First-principles data

crystal & symmetry & case & method & remark & result & observed \\
\hline
Ca1 Cu1 La1 Pd1 & Amm2, No. 38 & Ba$_\text{La}$, 1 in 6 & HSE12 & - & density of states within about 0.4 eV of the Fermi level 0.510 states/eV per atom & - \\
Ni4 Si4 Ti3 & C2/m, No. 12 & Zr$_\text{Ti}$ (6-fold site), 1 in 9 & PBEsol+DMFT & - & largest lasting moment of a d shell in the paramagnet 0.086 μB; largest instantaneous moment of a d shell 1.623 μB & - \\
Al2 Si1 Te1 & I-42d, No. 122 & - & PET-OMAD-S (machine-learned potential) & - & elastic constant C44 34.29 GPa; Poisson's ratio (Hill average) 0.289; longitudinal speed of sound in a polycrystal 5.163 km/s; transverse speed of sound in a polycrystal 2.814 km/s; elastic Debye temperature 315.0 K & - \\
H2Ti6O13 & C2/m & neutral H vacancy, 42-atom cell, from the pure elements & hybrid DFT (HSE06) & - & formation energy 3.4 eV & - \\
yttrium niobate & P2/c, No. 13 & - & BLYP & - & hole mass (harmonic mean over directions) 1.780 m_e & - \\
indium dibromide & Pnna, No. 52 & (001) face, 10.3 Å film & DFT (PBEsol) & - & surface energy 0.0 J/m² & - \\
Al1 Fe1 Mn1 Ti1 & F-43m, No. 216 & - & MACE-MPA-0 (machine-learned potential) & - & volume 13 Å³ per atom & - \\
Nb2 Ru3 Y1 & P4/mmm, No. 123 & - & hybrid DFT (HSE06) & - & density of states within about 0.2 eV of the Fermi level 0.582 states/eV per atom & - \\
Co1 Ir8 & I4/mmm, No. 139 & - & DFT (PBEsol) & - & density of states within about 0.2 eV of the Fermi level 0.999 states/eV per atom; shear modulus (Hill average) 229.5 GPa; Young's modulus (Hill average) 571.9 GPa; elastic constant C11 705.8 GPa; elastic constant C12 167.5 GPa; elastic constant C13 253.0 GPa & - \\
Co1 Pt4 V5 & P4/mmm, No. 123 & - & DFT (r2SCAN) & - & density of states within about 0.2 eV of the Fermi level 0.765 states/eV per atom & - \\
Cs2 Ni1 Pt2 Se4 & Fmmm, No. 69 & - & PET-OMat-S (machine-learned potential) & without LO-TO splitting & highest zone-center phonon 277 cm⁻¹ & - \\
Ta2NbMo2S10 & Cm & sheet, 2 layers & r²SCAN+D3(BJ) & - & mean distance to the nearest neighbour 2.428 Å; height between the outermost atoms 9.223 Å; mean spacing of the layers 6.069 Å & - \\
F2 Tl1 V1 & R-3m, No. 166 & - & CHGNet 0.3.0 (machine-learned potential) & - & elastic constant C44 0.48 GPa; Poisson's ratio (Hill average) 0.355 & - \\
Ga3 Mg1 Pt1 & I4mm, No. 107 & - & r²SCAN+rVV10 & - & density of states within about 0.2 eV of the Fermi level 0.319 states/eV per atom & - \\
MgCu2In & Fm-3m & (110) surface, 11.1 Å film & DFT (LDA) & doubtful: it includes the strain energy of another functional's geometry & surface energy 1.2 J/m² & - \\
La2NiAgZn & P21/m & (001) surface, 20.7 Å film & DFT (PBEsol) & - & work function 3.0 eV & - \\
Hf2TaNbC4 & R-3m & neutral Ta vacancy, 32-atom cell & optB88-vdW & doubtful: the average over energy may be far from the value at the Fermi level itself, and can even change the other way & density of states within about 0.4 eV of the Fermi level 0.305 states/eV per atom & - \\
Ag5 Bi1 Mg4 & P4/mmm, No. 123 & (110) face, 7.1 Å film & DFT (r2SCAN) & - & work function 4.0 eV & - \\
Cd2ZnTe3 & Cc & (010) surface, 20.2 Å film & DFT (PBEsol) & - & calculated band gap 1.2 eV & - \\
Ge4 Ni1 Pt5 & Amm2, No. 38 & (010) face, 6.9 Å film & hybrid DFT (HSE06) & doubtful & density of states within about 0.2 eV of the Fermi level 0.316 states/eV per atom & - \\
Co1 Mo1 Si1 & F-43m, No. 216 & (110) face, 7.8 Å film & DFT (LDA) & - & magnetic moment 0.0 μB per atom & - \\
Ga5P3As2 & C2 & (100) surface, 4.4 Å film & DFT (PBEsol) & - & surface energy 1.3 J/m² & - \\
β-platinum(IV) oxide & Pnnm, No. 58 & neutral Va$_\text{Pt}$, 24-atom cell & hybrid DFT (HSE06) & doubtful & calculated widest gap near the Fermi level 0.346 eV; calculated gap between filled and empty levels 0.346 eV & PtO2 (P-3m1): band gap 1.3 eV (film, optical) \\
Al3 Rh1 Sn2 Y3 & P-62m, No. 189 & - & SevenNet-0 (machine-learned potential) & - & elastic constant C44 27.66 GPa; Poisson's ratio (Hill average) 0.376; longitudinal speed of sound in a polycrystal 4.077 km/s; transverse speed of sound in a polycrystal 1.819 km/s; elastic Debye temperature 217.9 K & - \\